AlPt6Mg (P4/mmm) was studied in DFT-r2SCAN, where its average volume per atom equals 14.9 Å³ per atom.
When ZnSe (F-43m) is measured, the volume is 22.76 Å³/atom (diffraction). zinc monoselenide (ZnSe) (P6_3/mmc) was studied in DFT-PBEsol, where its average volume per atom equals 18.4 Å³ per atom.
In experiments on unstrained Pt2V (Immm), the volume is 14.39 Å³/atom (diffraction). Within MEAM (force field), MoPt2-type Pt2V ((010) plane strained biaxially by -1.5%) is found to have an average volume per atom of 14.2 Å³ per atom.
Within DFT-PBEsol, RbCsH4N2 (Pm) is found to have an average volume per atom of 16.0 Å³ per atom.
InSrB2O6 (R-3) was studied in OFR2, where its average volume per atom equals 12.5 Å³ per atom.
MgAs2O6 (C2/m) was studied in DFT-r2SCAN, where its average volume per atom equals 12.3 Å³ per atom.
Within r2SCAN+D4+SOC, InAl3P2Sb2 (R3m) (+1% biaxial strain in the (0001) plane) is found to have an average volume per atom of 26.2 Å³ per atom.
antiperovskite SnSr3O was studied in DFT (LDA), where its average volume per atom equals 25.4 Å³ per atom.